Li4SrSe2Br2 (P4/mmm), Te substituting for Se, 1 in 8 by DFT (PBEsol) => a 4.524 Å, unit-cell parameter c 11.33 Å, average distance from the impurity site to the 4 nearest atoms 2.637 Å, ΔV/V (per-atom volumes) 2.168 %
Si6GeC3Sn2 (#1) by PET-OMat-S (machine-learned potential) => cell volume per atom 18 Å³ per atom
CaZrTa2O8 (#5), point defect V_{Ta} (q = 0) (site 2 of 2), 24-atom host supercell, chemical potentials taken from the elemental phases by MACE-MPA-0 (machine-learned potential) => E_f 13.3 eV
InAlGa2O6 (#146) by HSE06 hybrid DFT => calculated E_gap 4.4 eV
Ca2Au2Pb (#127), (100) face, 4.0 Å thick film by DFT (PBEsol) (remark: doubtful) => D(E) averaged from about 0.2 eV below to about 0.2 eV above E_F 0.607 states/eV per atom
beta-diniobium nitride, point defect Nb_{i} (q = 0), 27-atom host supercell, N-rich regime by MACE-MPA-0 (machine-learned potential) => E_f 7.7 eV
BiSbSeTe2 (#1), point defect V_{Te} (q = 0) (next to 3 Bi and 3 Sb), 30-atom host supercell, chemical potentials taken from the elemental phases by PBE+D3(BJ) => E_f 1.6 eV
lithium gallium oxide (#92), (001) face, 9.6 Å thick film by PBEsol+D3(BJ) (remark: doubtful: it includes the strain energy of another functional's geometry) => surface energy 1.8 J/m²
Sr2RuSnO6 (#87) by DFT (PBE) (remark: not the ground state) => a 5.676 Å, unit-cell parameter c 8.195 Å
Li16Nb2N8O (#148), point defect V_{Li} (q = 0) (next to 5 Li and 4 N), 27-atom host supercell, chemical potentials taken from the elemental phases by AM05 (remark: doubtful: it includes the strain energy of another functional's geometry) => E_f 2.7 eV
HfSnO4 (#65) by SevenNet-l3i5 (machine-learned potential) => cell volume per atom 13 Å³ per atom
Ir2Pd (#139), point defect In_{Ir}, 1 out of 18 by DFT (PBE) => D(E) averaged from about 0.4 eV below to about 0.4 eV above E_F 1.199 states/eV per atom
InScO3 (#161), (11-20) face, 10.9 Å thick film by r2SCAN meta-GGA => conduction band minimum below the vacuum level 4.2 eV
Co2Cu (#164) by DFT (PBEsol) (remark: without LO-TO splitting) => maximum zone-center phonon frequency (no LO-TO splitting) 299 cm^-1
ZrHfC2 (R-3m), (10-10) surface, 5.7 Å film by DFT (PBEsol) => work function 4.0 eV
zinc tin nitride (#187), point defect V_{N} (q = 0) (next to 3 Sn and 2 Zn), 32-atom host supercell, chemical potentials taken from the elemental phases by MACE-MPA-0 (machine-learned potential) => E_f 0.1 eV
HfSSe, point defect V_{Se} (q = 0) in a sheet, 36-site supercell by AM05 (remark: doubtful) => total spin moment per cell 0.322 Bohr magnetons, maximum local spin moment 0.032 Bohr magnetons
Ta2NbSi6 (#21), point defect Ta_{Si} (q = 0) (next to 3 Nb, 9 Si and 2 Ta), 36-site supercell by RPBE => D(E) averaged from about 0.4 eV below to about 0.4 eV above E_F 0.332 states/eV per atom
SnSi3O8 (#65), point defect V_{O} (q = 0) (next to 3 Si), 24-atom host supercell, chemical potentials taken from the elemental phases by MACE-MPA-0 (machine-learned potential) => E_f 6.5 eV
MnFePBr (#25), two-dimensional crystal, layer count 1 by DFT-LDA => D(E) averaged from about 0.2 eV below to about 0.2 eV above E_F 0.805 states/eV per atom, spin polarization P close to the Fermi level 40.07 %, maximum local spin moment 2.534 Bohr magnetons
Co2NiSi6 (#164), point defect Ga_{Si} (next to 4 Co), 1 out of 24 by DFT (PBE) => a 3.801 Å, unit-cell parameter c 9.376 Å, average distance from the impurity site to the 4 nearest atoms 2.408 Å, ΔV/V (per-atom volumes) 0.833 %
InAlSb2 (#160), (11-20) face, 6.8 Å thick film by PET-MAD-S 1.6+D3(BJ) (machine-learned potential) => surface energy 0.7 J/m²
In3PbAl8 (#164) by DFT-LDA (remark: doubtful: the cell and its end members may not have kept one structure) => E_mix (ref. InAl2 and PbAl2, both P-3m1) 8.007 meV per atom
Ga8P7As (F-43m), Si substituting for P (site 2 of 2), 7.14% Si by DFT (PBE) => calculated maximum bandgap in the neighbourhood of the Fermi energy 1.135 eV, calculated ε(lowest unoccupied) − ε(highest occupied) 0.000 eV
B2 nickel monoaluminide (#221), (110) face, 12.3 Å thick film by DFT (PBE) => surface energy 1.6 J/m²
In3AlP3As (#39) by BLYP+D3(BJ) => ΔH_f -0.4 eV atom⁻¹
InGaP2 (#31), (100) face, 10.0 Å thick film by r2SCAN+D3(BJ) (remark: doubtful: it includes the strain energy of another functional's geometry) => surface energy 0.9 J/m²
cubic lanthanum(III) oxide by DFT (PBEsol) => ΔH_f -3.5 eV atom⁻¹; vs observed: La2O3 (P-3m1): formation enthalpy = -1790 kJ/mol (298 K, thermochemical tables)
ZrSnO4 (#164), point defect Cl_{O} (next to 3 Sn), 1 out of 16 by PBE+D3(BJ) => a 3.294 Å, average distance from the impurity site to the 3 nearest atoms 2.689 Å
rocksalt europium(II) oxide, (001) face, 5.1 Å thick film by HSEsol => maximum local spin moment 6.712 Bohr magnetons
In3GaAlN5 (#160), point defect Pb_{Ga}, 1 out of 4 by DFT (PBE) (remark: doubtful: the moment doesn't fit the electron count, so bands are partly filled on this k-mesh) => total spin moment per cell 0.557 Bohr magnetons, maximum local spin moment 0.071 Bohr magnetons
chalcopyrite CdSiAs2 (I-42d), (110) surface, 6.3 Å film by DFT (PBE) => mean nearest-neighbour distance 2.424 Å, film thickness (nucleus to nucleus) 5.139 Å, minimum nearest-neighbour distance 2.279 Å